{"compound": "tetragonal RuY₂H₂", "space_group": "I4/mmm, #139", "method": "PBE", "magnetic moment [μ_B/atom]": 0.0}
{"compound": "rhombohedral strontium nitride iodide", "space_group": "R-3m, #166", "method": "r²SCAN+rVV10", "magnetic moment [μ_B/atom]": 0.0}
{"compound": "tetragonal Ti₃O₄", "space_group": "I4/mmm, #139", "method": "PBEsol", "atomic volume [A^3/atom]": 10}
{"compound": "hexagonal AlPtO₂", "space_group": "P6₃/mmc, #194", "method": "r²SCAN", "theoretical bandgap energy [eV]": 0.0}
{"compound": "cubic Li₂₈Te₁₇", "space_group": "I-43m, #217", "method": "HSE06", "theoretical bandgap energy [eV]": 1.6}
{"compound": "rhombohedral Ti₂Sc₂ON₃", "space_group": "R-3m, #166", "method": "PBEsol", "intrinsic (phonon-limited) resistivity along the easy transport direction at 300 K [μΩ-cm]": 18.77, "resistivity anisotropy ρ_max/ρ_min": 1.70, "ρ(300 K) for 8 nm × 8 nm wire [μΩ-cm]": 27.2}
{"compound": "Hg3GeF6", "space_group": "R-3", "method": "rev-vdW-DF2", "crystal density [g/cm3]": 7.56, "energy relative to the most stable decomposition products [meV/atom]": -93}
{"compound": "cubic potassium orthovanadate", "space_group": "P2₁3, #198", "method": "r²SCAN", "atomic volume [A^3/atom]": 18, "measured": "K3VO4 (I-42m): volume 17.82 Å³/atom (diffraction)"}
{"compound": "cubic SnLi₃", "space_group": "Fm-3m, #225", "method": "PBEsol", "formation energy [eV per atom]": -0.4}
{"compound": "orthorhombic RuWB₂", "space_group": "Amm2, #38", "method": "r²SCAN", "magnetic moment [μ_B/atom]": 0.0}
{"compound": "orthorhombic Tl₂PtSr", "space_group": "Cmcm, #63", "method": "isotropic Eliashberg theory in PBEsol", "superconducting Tc within the isotropic approximation to Eliashberg theory [K]": 0.5}
{"compound": "cubic Ba₄LiSb₃O₁₂", "space_group": "Im-3m, #229", "method": "r²SCAN", "off-diagonal share of the lattice thermal conductivity at 300 K from r2SCAN Boltzmann transport [%]": 21, "lattice thermal conductivity anisotropy ratio κ_max/κ_min at 300 K (BTE, r2SCAN)": 1.00, "worst-direction phonon thermal conductivity kph at 300 K (Boltzmann transport, r2SCAN) [W/(m K)]": 2.29, "⟨Γ/ω⟩ (phonon BTE, r2SCAN, 300 K) [%]": 5.4, "largest principal value of the r2SCAN BTE lattice thermal conductivity tensor at 300 K [W/(m K)]": 2.29, "phonon mean free path at 50% cumulative lattice thermal conductivity at 300 K (BTE, r2SCAN) [nm]": 11.6}
{"compound": "tetragonal yttrium oxybromide", "space_group": "P4/nmm, #129", "method": "r²SCAN+rVV10", "average in-plane mh* [m_e]": 2.28}
{"compound": "orthorhombic SnZnRb₂", "space_group": "Cmcm, #63", "method": "HSE06", "magnetic moment [μ_B/atom]": 0.0}
{"compound": "tetragonal Ir₂ThGe₂", "space_group": "P4/nmm, #129", "method": "linear response in PBEsol", "electron-phonon coupling constant λ": 0.68}
{"compound": "Na3PO2S2", "space_group": "Cm", "method": "HSE06", "theoretical minimum direct energy gap [eV]": 5.20}
{"compound": "rhombohedral Sn₂BiNaTe₄", "space_group": "R-3m, #166", "method": "r²SCAN+rVV10", "magnetic moment [μ_B/atom]": 0.0}
{"compound": "hexagonal PtScP", "space_group": "P6₃mc, #186", "method": "r²SCAN+rVV10", "magnetic moment [μ_B/atom]": 0.0}
{"compound": "rhombohedral Y₂PI₂", "space_group": "R-3m, #166", "method": "r²SCAN+rVV10", "crystal density [g/cm3]": 5.04, "energy relative to the most stable decomposition products [meV/atom]": -98, "cohesive energy [eV per atom]": 4.80, "density of states at the Fermi energy [per eV per atom]": 0.28}
{"compound": "orthorhombic In₃AsSe₃", "space_group": "Pmm2, #25", "method": "r²SCAN+rVV10", "theoretical bandgap energy [eV]": 0.5}
{"compound": "RbK(IO3)2", "space_group": "Pm", "method": "r²SCAN", "crystal density [g/cm3]": 4.31, "energy relative to the most stable decomposition products [meV/atom]": 5, "cohesive energy [eV per atom]": 3.11}
{"compound": "CaPt", "space_group": "P63/mmc", "method": "r²SCAN", "formation energy [eV per atom]": -1.0}
{"compound": "SbOCl", "space_group": "P21/m", "method": "r²SCAN+rVV10", "crystal density [g/cm3]": 4.38, "energy relative to the most stable decomposition products [meV/atom]": 23, "cohesive energy [eV per atom]": 3.63, "measured": "SbOCl (P21/c): density 4.31 g/cm³"}
{"compound": "rhombohedral beryllium aluminate", "space_group": "R32, #155", "method": "r²SCAN, of the electrons alone, at long wavelengths", "real part of the refractive index": 1.504, "birefringence δ": 0.035, "measured": "BeAl2O4 (chrysoberyl, Pnma): refractive index 1.748 (natural mineral), size of the birefringence 0.009 (single crystal, at 589 nm)"}
{"compound": "Nb3TcH8", "space_group": "Pm-3m", "method": "anisotropic Eliashberg theory in PBEsol", "anisotropic Eliashberg Tc [K]": 1.2}
{"compound": "L12 AlPt₃", "method": "r²SCAN", "formation energy [eV per atom]": -0.7, "measured": "AlPt3 (P4/mbm): formation enthalpy -280 kJ/mol (quoted from the de Boer 1988 and Pretorius 1991 compilations)"}
{"compound": "cubic AlZnIr₂", "space_group": "Fm-3m, #225", "method": "r²SCAN", "formation energy [eV per atom]": -0.7}
{"compound": "hexagonal Hg₂Sr", "space_group": "P6/mmm, #191", "method": "r²SCAN+rVV10", "crystal density [g/cm3]": 9.75, "energy relative to the most stable decomposition products [meV/atom]": -48, "cohesive energy [eV per atom]": 1.71, "density of states at the Fermi energy [per eV per atom]": 0.55}
{"compound": "orthorhombic lithium tetrafluoroborate", "space_group": "Pmn2₁, #31", "method": "HSE06", "theoretical bandgap energy [eV]": 11.5}
{"compound": "monoclinic Ga₂GeO₅", "space_group": "C2/m, #12", "method": "r²SCAN", "atomic volume [A^3/atom]": 12}
{"compound": "cubic TaK₄Se₄F", "space_group": "P-43m, #215", "method": "r²SCAN with independent particles and HSE06's gap", "ε∞ (IPA)": 3.81, "Abbe coefficient": 9.9, "polarization anisotropy of the absorption onset [eV]": 0.00, "optical absorption coefficient α at 589 nm [per μm]": 0.00}
{"compound": "Cu3SnS4", "space_group": "I-42m", "method": "r²SCAN, from the optical spectrum", "ωp,intra [eV]": 2.92}